Simulation summary

DFT-PBEsol gives ordered GaP0.5As0.5 (space group No. 26) an average volume per atom of 21 A^3/atom.

DFT-HSE06 predicts that chalcopyrite AgAlS2 (space group I-42d) (-1.2% biaxial strain in the (110) plane) has an average volume per atom of 21 A^3/atom. Measurements on unstrained AgAlS2 (I-42d) find a volume of 20.80 Å³/atom (diffraction).

SG4 predicts that Ba2Al4Si3Sn (space group P-4m2) has an average volume per atom of 22 A^3/atom.

PBE0 gives Sn3Ge3S2Te4 (space group No. 8) an average volume per atom of 28 A^3/atom.